When Ca2 F1 N1 (space group P-3m1, no. 164) is calculated with PBE, the elastic stiffness c11 is 137.4 GPa, the elastic stiffness c12 is 45.54 GPa, the elastic stiffness c13 is 7.14 GPa, the elastic stiffness c33 is 151.6 GPa and the elastic stiffness c44 is -0.68 GPa.
We ran vdW-DF-C09 on Ga1 In1 O3 (space group Cm, no. 8) (uniaxially strained by +1.5% along [010]) (remark: doubtful) and found that its hole effective mass (harmonic mean over directions) is 3.687 m_0.
When Si1 Sn1 (space group Pmma, no. 51) is calculated with GFN1-xTB (tight binding), the elastic-constant Debye temperature T_D is 242.4 K.
When C2 N3 V2 W3 (space group Pm, no. 6) ((001) biaxial strain, ε = -1.5%) is calculated with LDA, the distance from W to its farthest first-shell neighbor is 2.142 Å and the (001) out-of-plane strain is 0.848 %.
When Sb (space group Im-3m) is calculated with SCAN, the cell volume per atom is 26 Å³/atom. Experiment gives Sb (R-3m) a volume of 29.99 Å³/atom (78 K, diffraction).
When Ag1 La1 O1 S1 (space group P4/nmm, no. 129) is calculated with PBE, the theoretical density is 6.448 g/cc, the average nearest-neighbor distance is 2.537 Å, the lattice parameter a is 4.087 Å, the unit cell dimension c is 9.091 Å and the mean distance d_avg of the 4 nearest atoms from the Ag site is 2.690 Å. As measured, it has a density of 6.3 g/cm³ (directly measured, not from X-ray cell, measured density) and a = 4.05, c = 9.039 Å (single crystal, single-crystal X-ray diffraction).
When Co4GeTi (space group P-6m2) is calculated with PBE, the magnetization M is 0.2 μB per atom.
When Mg1 Se2 Zn1 (space group P63mc, no. 186) is calculated with MACE-MPA-0+D3(BJ) (machine-learned potential), the lowest optical phonon frequency at Γ (imaginary shown as negative) is 33.26 cm-1.